Crystal  Space group  System  experimental value  Theory  Result
Sr3Nb2CS4  C2/c  -  -  r2SCAN+rVV10  formation enthalpy -1.81 eV/atom
BaZrNbSe5  P-1  -  -  r2SCAN+rVV10  theoretical band gap 0.00 eV
Ca2SBr2  R-3m  -  -  DFT-r2SCAN  volume per atom 29.2 A^3/atom
CsRb2AuPb2Sn2  Pmmn  (010) surface plane  -  r2SCAN+rVV10  surface energy γ 0.35 J/m^2
MoAuGeP3  R3m  -  -  AFQMC on cohesion (against r2SCAN+rVV10)  AFQMC correction to the cohesive energy -0.02 eV/atom
Li6O2(O2)  P-3m1  -  -  DFT-r2SCAN  volume per atom 8.4 A^3/atom
MnFeCo  I4mm  -  -  DFT-r2SCAN  largest atomic magnetic moment 3.43 μB; saturation magnetisation μ_0M_s 2.52 T; abs(P(EF)) 58 %; lowest energy among non-FM spin configurations, referenced to FM 34 meV per magnetic atom
β-copper gallium oxide  -  -  volume 11.90 Å³/atom (293 K, diffraction)  DFT-r2SCAN  volume per atom 11.9 A^3/atom
Mn3Fe3BAs2  P-62m  -  -  DFT-r2SCAN  compression modulus 152 GPa
Cu3ScO3  P2/c  -  -  DFT-r2SCAN  mass per unit volume 5.56 g cm⁻³; formation energy with respect to competing phases 83 meV atom⁻¹; cohesive energy 5.09 eV/atom
Sc2SnTe5  C2/m  -  -  r2SCAN+rVV10  formation enthalpy -0.92 eV/atom
Cr2SnGe  P2_1/m  -  -  DFT-r2SCAN  formation enthalpy 0.07 eV/atom
corundum-type Ti2O3  R-3c  -  -  HSE06 under pressure (with r2SCAN's cells and pressures)  HSE06 volume deformation potential of the minimum direct band gap 1.04 eV
LaAuS  P6_3/mmc  -  -  r2SCAN+rVV10  formation enthalpy -1.58 eV/atom
Be9BO9N  Cm  -  -  DFT-r2SCAN  compression modulus 237 GPa
copper metaborate (CuB2O4)  P4_2/mnm  -  CuB2O4 (I-42d): density 3.86 g/cm³ (powder)  r2SCAN+U  mass per unit volume 4.34 g cm⁻³; formation energy with respect to competing phases 149 meV atom⁻¹